Simulation summary

orthorhombic MgSiN₂ / DFT (PBE) / lattice constant a 5.309 Å / lattice constant b 6.495 Å / lattice constant c 5.027 Å; vs observed: a = 5.282, b = 6.459, c = 4.986 Å (293 K, powder XRD, on the paper's own axes)
Nb6BC3 in C2 / r2SCAN meta-GGA / lattice constant a 8.818 Å / lattice constant b 8.596 Å / lattice constant c 3.226 Å
CsCl-type CaTl in Pm-3m / r2SCAN meta-GGA / lattice constant a 3.858 Å; vs observed: a = 3.847 Å (diffraction)
tungstenite (WS₂) in P6₃/mmc, #194 / r2SCAN+rVV10 / lattice constant a 3.170 Å / lattice constant c 12.49 Å; vs observed: a = 3.153, c = 12.343 Å (hexagonal 2H, powder, 300 K, X-ray PDF refinement)
GeBi₂Sb₂Te₇ in P3m1, #156, Ti dopant on a Sb site (Ti_{Sb}) (site 2 of 2), 1 in every 6 substituted / rev-vdW-DF2 / lattice constant a 4.328 Å / lattice constant c 23.73 Å / mean distance from the doped site to its 6 nearest neighbours 2.871 Å / change in volume per atom -0.791 %
GeSi₄C₅ in Imm2, #44 / r2SCAN meta-GGA / lattice constant a 3.110 Å / lattice constant b 15.55 Å / lattice constant c 4.396 Å
α-Al2O3 in R-3c / DFT (PBEsol) / lattice constant a 4.775 Å / lattice constant c 13.01 Å; vs observed: a = 4.761, c = 12.994 Å (diffraction)
Al8P3As5 in Cm / DFT (PBE) / lattice constant a 26.20 Å / lattice constant b 3.997 Å / lattice constant c 6.917 Å
Ti2HfCN2 in Imm2, Mo substituting for Ti (site 2 of 2), 1 in 10 / DFT (PBEsol) / lattice constant a 3.085 Å / lattice constant b 4.332 Å / lattice constant c 9.264 Å / mean distance from the doped site to its 6 nearest neighbours 2.206 Å / change in volume per atom 0.202 %
AlSb in P3m1, Ge substituting for Al, 1 in 18 / DFT (PBEsol) / lattice constant a 4.359 Å / lattice constant c 7.150 Å / mean distance from the doped site to its 4 nearest neighbours 2.717 Å / change in volume per atom 0.307 %
Al₄N₃P in Pm, #6, C dopant on a N site (C_{N}) (site 1 of 3), biaxially strained by +1.5% in the ordered crystal's own (001) plane, 1 out of 12 / DFT (PBE) / lattice constant a 5.407 Å / lattice constant b 3.349 Å / lattice constant c 5.786 Å / mean distance from the doped site to its 4 nearest neighbours 1.972 Å / change in volume per atom 0.945 %
ZrSi2 in Cmcm / r2SCAN meta-GGA / lattice constant a 3.688 Å / lattice constant b 14.86 Å / lattice constant c 3.666 Å; vs observed: a = 3.698, b = 14.761, c = 3.665 Å (X-ray powder diffraction, on the paper's own axes)
zinc-blende InSb, Sn dopant on a Sb site (Sn_{Sb}), 1 in every 16 substituted / r2SCAN meta-GGA / lattice constant a 6.555 Å / mean distance from the doped site to its 4 nearest neighbours 2.790 Å / change in volume per atom -0.120 %
Ta₂NbWAl₁₂ in Pmmm, #47, Zn dopant on an Al site (Zn_{Al}) (site 1 of 6), 1 in every 24 substituted / DFT (PBEsol) / lattice constant a 3.818 Å / lattice constant b 7.616 Å / lattice constant c 8.450 Å / mean distance from the doped site to its 12 nearest neighbours 2.792 Å / change in volume per atom -0.328 %
In₅GaAlN₇ in Cm, #8, C dopant on a N site (C_{N}) (site 2 of 7), 1 in every 21 substituted / DFT (PBE) / lattice constant a 5.977 Å / lattice constant b 3.450 Å / lattice constant c 20.05 Å / mean distance from the doped site to its 4 nearest neighbours 2.166 Å / change in volume per atom 0.268 %
Li₄Mg₂AuGa in R3m, #160 / DFT (PBE) / lattice constant a 4.597 Å / lattice constant c 22.61 Å / density 4.131 g/cm³ / mean distance to the nearest neighbour 2.800 Å / shortest distance between two atoms 2.789 Å
SnGeSi₃ in R3m, #160, In dopant on a Sn site (In_{Sn}) (site 2 of 2), 1 in every 6 substituted / r2SCAN meta-GGA / lattice constant a 4.021 Å / lattice constant c 49.95 Å / mean distance from the doped site to its 4 nearest neighbours 2.548 Å / change in volume per atom -0.267 %
PtNi₃Al₄ in R3, #146, Ga dopant on an Al site (Ga_{Al}) (next to 6 Al, 6 Ni and 1 Pt), dopant: Ga, 25% / DFT (PBEsol) / lattice constant a 6.588 Å / lattice constant c 8.109 Å / mean distance from the doped site to its 13 nearest neighbours 2.686 Å / change in volume per atom 0.210 %
alpha-NaS / DFT (PBE) / lattice constant a 7.672 Å / lattice constant c 5.383 Å; vs observed: a = 7.629, c = 5.394 Å (X-ray rotation and powder photographs)
Ti3MoAl8 in Imm2, Ga substituting for Al (site 5 of 8), 6.25% Ga / DFT (PBEsol) (remark: doubtful: the cells may differ in a second way, such as a distortion that only some of them made, so their differences needn't come from the stated change) / lattice constant a 3.898 Å / lattice constant b 3.928 Å / lattice constant c 24.02 Å / mean distance from the doped site to its 12 nearest neighbours 2.804 Å / change in volume per atom -0.214 %
CdMnO₂ in C2/m, #12 / DFT (PBE) / lattice constant a 5.661 Å / lattice constant b 3.229 Å / lattice constant c 5.756 Å
Ga₃P₂Sb in P3m1, #156, Te dopant on a Sb site (Te_{Sb}) (site 2 of 2), dopant: Te, 16.7% / DFT (PBEsol) / lattice constant a 3.992 Å / lattice constant c 19.88 Å / mean distance from the doped site to its 4 nearest neighbours 2.657 Å / change in volume per atom 0.595 %
Ta₅NbN₆ in Cm, #8, Zr dopant on a Ta site (Zr_{Ta}) (site 4 of 4), 1 in every 10 substituted / DFT (PBEsol) / lattice constant a 10.40 Å / lattice constant b 5.815 Å / lattice constant c 5.199 Å / mean distance from the doped site to its 6 nearest neighbours 2.209 Å / change in volume per atom 1.085 %
Cr₂SiTe₆ in P-3m1, #164, Al dopant on a Cr site (Al_{Cr}), dopant: Al, 12.5% / rev-vdW-DF2 / lattice constant a 3.841 Å / lattice constant c 18.32 Å / mean distance from the doped site to its 6 nearest neighbours 2.764 Å / change in volume per atom 0.329 %